Calculated properties

TaLi₃O₄ (P2/c) by DD-r2SCANH → calculated width of the largest electronic gap close to EF 7.215 eV, calculated E_gap (HOMO-LUMO) 7.215 eV [observed: TaLi3O4 (alloy, Fm-3m): band gap 4.65 eV]
ZnBeTe₂ (P-4m2) by HSE06 → calculated width of the largest electronic gap close to EF 2.544 eV, calculated E_gap (HOMO-LUMO) 2.544 eV
Mn₂La₃Sb₃O₁₄ (R-3m), point defect Ga_Mn (8-fold site), 1 in every 4 substituted by PBE0 (remark: doubtful) → calculated width of the largest electronic gap close to EF 1.216 eV
Tl₂NaKO₂ (Cm) by r²SCAN → calculated width of the largest electronic gap close to EF 1.369 eV, calculated E_gap (HOMO-LUMO) 1.369 eV
CaLaPTe (R3m), neutral La-on-Ca antisite, 28-atom cell by HSE06 → calculated width of the largest electronic gap close to EF 1.163 eV, calculated E_gap (HOMO-LUMO) 0.000 eV
Al₂Ru₃La₅ (I2₁3) by PBE0 (remark: doubtful) → calculated width of the largest electronic gap close to EF 0.584 eV, calculated E_gap (HOMO-LUMO) 0.584 eV
Hf2Pt2S3Se5, neutral S-on-Pt antisite in a sheet, 36-atom cell by HSE06 → calculated width of the largest electronic gap close to EF 1.393 eV, calculated E_gap (HOMO-LUMO) 1.393 eV
Ga₃P₂As (P3m1) by PBE0 → calculated width of the largest electronic gap close to EF 2.419 eV, calculated E_gap (HOMO-LUMO) 2.419 eV
Ca2GeS4 (P21), As substituting for S (site 3 of 4), 1 in 16 by GW (G0W0 from r2SCAN) → calculated width of the largest electronic gap close to EF 1.823 eV, calculated E_gap (HOMO-LUMO) 1.823 eV
ZrSe₂Br₂ (C2/m), neutral point defect V_Se (site 2 of 2), 30 atoms per supercell by evGW@r2SCAN → calculated width of the largest electronic gap close to EF 2.913 eV, calculated E_gap (HOMO-LUMO) 2.913 eV
Ba2SrPbSe4 (P2/m), neutral Se vacancy (next to 3 Ba, 2 Pb and 1 Sr), 32-atom cell by HSE06 → calculated width of the largest electronic gap close to EF 1.474 eV, calculated E_gap (HOMO-LUMO) 1.272 eV
tetragonal InAgS₂ by HSE06 → calculated width of the largest electronic gap close to EF 1.496 eV, calculated E_gap (HOMO-LUMO) 1.496 eV [observed: band gap 1.9 eV (chalcopyrite)]
SnMnLi₂Se₄ (I-4), point defect Cr_Mn, 1 in every 4 substituted by HSE06 → calculated width of the largest electronic gap close to EF 1.925 eV, calculated E_gap (HOMO-LUMO) 1.925 eV, M_tot per cell 1 μ_B, maximum local spin moment 4.474 μ_B [observed: undoped SnMnLi2Se4 (orthorhombic): band gap 2.03 eV]
Na5HCl4 (I4/mmm), neutral Na vacancy (next to 2 Cl and 4 H), 30-atom cell by HSE06 (remark: doubtful) → calculated width of the largest electronic gap close to EF 2.752 eV
InGaAlP3 (Pm), Pb substituting for Ga (site 1 of 2), 1 in 4 by HSE06 (remark: doubtful) → calculated width of the largest electronic gap close to EF 0.713 eV, M_tot per cell 0.000 μ_B, maximum local spin moment 0.000 μ_B
1T-TiS2 (P-3m1), Fe substituting for Ti, 11.1% Fe by PBE0 (remark: doubtful: the moment doesn't fit the electron count, so bands are partly filled on this k-mesh) → calculated width of the largest electronic gap close to EF 0.757 eV, calculated E_gap (HOMO-LUMO) 0.000 eV, M_tot per cell 1 μ_B, maximum local spin moment 1.361 μ_B [observed: undoped TiS2 (CdI2 type, P-3m1): band gap 0.3 eV (single crystal)]